Simulation summary

AuSi4 (Ccce, #68) / DFT (PBEsol) / volume: 16.0 Å³ per atom
Al4BaGe4Zr (P2/m, #10) / DFT (PBE) / volume: 22.2 Å³ per atom
S2Si (P21/c, #14) / PBE+D3(BJ) / volume: 22.4 Å³ per atom [expt.: S2Si (I-42d): volume 21.34 Å³/atom (diffraction)]
zinc blende AsGa (F-43m, #216) / DFT-LDA / volume: 22.2 Å³ per atom [expt.: volume 22.59 Å³/atom (diffraction)]
Hg2Se3TeZn2 (Pm, #6) / DFT (PBEsol) / volume: 26.9 Å³ per atom
InScSe3 (R-3c, #167) / SevenNet-l3i5 (machine-learned potential) / volume: 26.6 Å³ per atom
Ir3NiSi8 (R-3m, #166) / DFT (PBE) / volume: 15.3 Å³ per atom
Zn8S7Se (P3m1), -0.75% biaxial strain in the (0001) plane / MACE-MPA-0 (machine-learned potential) / volume: 20.4 Å³ per atom
MoS4Sn (Cm, #8) / DFT-LDA / volume: 18.9 Å³ per atom
STaTe (P-6m2, #187) / PBE+D3(BJ) / volume: 21.5 Å³ per atom
AsRu (Pnma, #62) / DFT (r2SCAN) / volume: 15.2 Å³ per atom
Li3AuF4 (I4/mmm) / PET-MAD-S 1.6 (machine-learned potential) / volume: 11.5 Å³ per atom
stannite Cu2GeHgS4 (I-42m, #121), (001) plane strained biaxially by +2.25% / DFT-LDA / volume: 19.5 Å³ per atom [expt.: unstrained Cu2GeHgS4 (I-42m): volume 19.84 Å³/atom (diffraction)]
MoNiP2 (P-3m1), -0.8% biaxial strain in the (0001) plane / MACE-MPA-0 (machine-learned potential) / volume: 13.2 Å³ per atom
Cd3S4Zn (P3m1, #156) / DFT (PBE) / volume: 24.6 Å³ per atom
O7Sc2Ti2 (C2/m, #12), (010) plane strained biaxially by -0.75% / PET-OMat-S (machine-learned potential) / volume: 13.4 Å³ per atom